Simulation summary

compound, space group, case, theory, result, observed
ZrTi2GeO8, "Cmmm, no. 65", -, HSE06, cell parameter a 6.464 Å; cell length b 6.551 Å; c-axis length 6.038 Å; ρ 5.035 g/cc; average nearest-neighbor distance 1.933 Å, -
C2H6Zn, P21/c, at 1 GPa, HSE06+D3, cell parameter a 3.824 Å; cell length b 6.715 Å; c-axis length 7.250 Å; ρ 1.950 g/cc; average nearest-neighbor distance 1.186 Å; shortest bond length from Zn to its first coordination sphere 1.934 Å, "C2H6Zn (P21/c): a = 7.457 Å (single crystal, 150 K, single-crystal X-ray diffraction, on the paper's own axes)"
In5SnSb3Te, "P1, no. 1", -, r2SCAN, cell parameter a 6.587 Å; cell length b 8.063 Å; c-axis length 8.074 Å; ρ 5.505 g/cc; average nearest-neighbor distance 2.821 Å; shortest bond length from Sb to its first coordination sphere 2.830 Å, -
Ge2Te3, "R-3m, no. 166", -, r2SCAN+rVV10, cell parameter a 3.992 Å; c-axis length 29.72 Å; ρ 6.413 g/cc; average nearest-neighbor distance 2.822 Å, -
Ca2N2S, "C2/c, no. 15", +0.8% [010] uniaxial strain, r2SCAN, cell parameter a 13.68 Å; cell length b 3.955 Å; c-axis length 6.722 Å; ρ 2.664 g/cc; average nearest-neighbor distance 1.995 Å; shortest bond length from Ca to its first coordination sphere 2.353 Å, -
Sr2IrH5, "I4mm, no. 107", +2.4% [001] uniaxial strain, HSE06, cell parameter a 5.304 Å; c-axis length 8.026 Å; ρ 5.480 g/cc; average nearest-neighbor distance 1.934 Å; shortest bond length from Ir to its first coordination sphere 1.680 Å; maximum first-shell Ir–neighbour separation r_max 1.757 Å, "unstrained Sr2IrH5 (fluorite-type metal lattice, Fm-3m): density = 5.46 g/cm³"
In3AlAs3Sb, Pmm2, at 2 GPa, HSE06, cell parameter a 4.270 Å; cell length b 8.569 Å; c-axis length 6.010 Å; ρ 5.422 g/cc; average nearest-neighbor distance 2.561 Å; shortest bond length from As to its first coordination sphere 2.459 Å, -
zinc-blende HgTe, -, -, r2SCAN, cell parameter a 6.574 Å; ρ 7.671 g/cc; average nearest-neighbor distance 2.847 Å; shortest bond length from Hg to its first coordination sphere 2.847 Å; maximum first-shell Hg–neighbour separation r_max 2.847 Å, "a = 6.46 Å, density = 8.17 g/cm³"
CuPN2, I-42d, -2.4% uniaxial strain along [001], r2SCAN, cell parameter a 4.503 Å; c-axis length 7.507 Å; ρ 5.346 g/cc; average nearest-neighbor distance 1.758 Å; shortest bond length from Cu to its first coordination sphere 2.103 Å; maximum first-shell Cu–neighbour separation r_max 2.103 Å, "unstrained CuPN2 (I-42d): a = 4.503, c = 7.616 Å (powder X-ray diffraction)"
BaCaNi2Si2, "P4mm, no. 99", -, r2SCAN, cell parameter a 4.016 Å; c-axis length 8.675 Å; ρ 4.165 g/cc; average nearest-neighbor distance 2.585 Å; average distance from Ba to its 8 nearest neighbors 3.408 Å, -
ZrPtNiZn, I-4m2, -, r2SCAN, cell parameter a 4.426 Å; c-axis length 6.260 Å; ρ 11.12 g/cc; average nearest-neighbor distance 2.710 Å, -
Zr2Fe2Ga, C2/m, -, r2SCAN, cell parameter a 8.670 Å; cell length b 5.141 Å; c-axis length 4.045 Å; ρ 7.577 g/cc; average nearest-neighbor distance 2.420 Å; average distance from Ga to its 4 nearest neighbors 2.531 Å, -
RbK2ScCl6, R-3, +1.5% uniaxial strain along [11-20], r2SCAN, cell parameter a 7.840 Å; c-axis length 17.97 Å; ρ 2.170 g/cc; average nearest-neighbor distance 2.700 Å; shortest bond length from Cl to its first coordination sphere 2.499 Å; maximum first-shell Cl–neighbour separation r_max 2.507 Å, -
Sc3TiSn2N2, "P3m1, no. 156", -, r2SCAN, cell parameter a 3.246 Å; c-axis length 14.22 Å; ρ 5.734 g/cc; average nearest-neighbor distance 2.401 Å, -
HgAlTeI, "P3m1, no. 156", -, HSE06, cell parameter a 4.153 Å; c-axis length 10.69 Å; ρ 5.012 g/cc; average nearest-neighbor distance 2.939 Å, -
SbBr3, "P-1, no. 2", at 4 GPa, rVV10, cell parameter a 6.403 Å; cell length b 6.697 Å; c-axis length 6.703 Å; ρ 5.136 g/cc; average nearest-neighbor distance 2.818 Å; shortest bond length from Br to its first coordination sphere 2.815 Å, SbBr3 (phase not stated) at ambient pressure: density = 4.3 g/cm³ (298 K)
Ba2Zn4Al2SiGe, Amm2, -2.25% uniaxial strain along [001], r2SCAN, cell parameter a 6.383 Å; cell length b 6.419 Å; c-axis length 10.52 Å; ρ 5.322 g/cc; average nearest-neighbor distance 2.744 Å; shortest bond length from Ge to its first coordination sphere 2.599 Å, -
Ta3AlC2 MAX phase, -, -, r2SCAN, cell parameter a 3.087 Å; c-axis length 19.20 Å; ρ 12.45 g/cc; average nearest-neighbor distance 2.301 Å; shortest bond length from C to its first coordination sphere 2.187 Å; maximum first-shell C–neighbour separation r_max 2.212 Å, "a = 3.09, c = 19.16 Å, density = 12.2 g/cm³ (theoretical density from lattice parameters)"
K2TlVSe4, "I-42m, no. 121", at 1 GPa, r2SCAN, cell parameter a 7.805 Å; c-axis length 7.675 Å; ρ 4.614 g/cc; average nearest-neighbor distance 2.617 Å; shortest bond length from K to its first coordination sphere 3.226 Å; maximum first-shell K–neighbour separation r_max 3.226 Å, -
K4ZnSb2, "R-3m, no. 166", -, r2SCAN, cell parameter a 6.002 Å; c-axis length 28.83 Å; ρ 2.578 g/cc; average nearest-neighbor distance 3.110 Å, -
Fr2RbH3, "I4/mmm, no. 139", -, r2SCAN, cell parameter a 4.502 Å; c-axis length 19.00 Å; ρ 4.608 g/cc; average nearest-neighbor distance 3.081 Å; shortest bond length from Rb to its first coordination sphere 2.991 Å; maximum first-shell Rb–neighbour separation r_max 3.184 Å, -
RuAl2, "I4/mmm, no. 139", -1.5% [110] uniaxial strain, r2SCAN, cell parameter a 3.102 Å; c-axis length 8.491 Å; ρ 6.305 g/cc; average nearest-neighbor distance 2.558 Å; shortest bond length from Ru to its first coordination sphere 2.558 Å; maximum first-shell Ru–neighbour separation r_max 3.102 Å, unstrained RuAl2 (Fddd): density = 6.206 g/cm³ (X-ray)
HfPdNi2Ge2, "P4mm, no. 99", +1% equibiaxial strain in (001), r2SCAN, cell parameter a 3.799 Å; c-axis length 6.136 Å; ρ 10.27 g/cc; average nearest-neighbor distance 2.456 Å; shortest bond length from Pd to its first coordination sphere 2.529 Å; maximum first-shell Pd–neighbour separation r_max 3.316 Å, -
Ti2V3Fe, "R-3m, no. 166", -, r2SCAN, cell parameter a 5.034 Å; c-axis length 11.49 Å; ρ 6.011 g/cc; average nearest-neighbor distance 2.537 Å; average distance from V to its 12 nearest neighbors 2.673 Å, -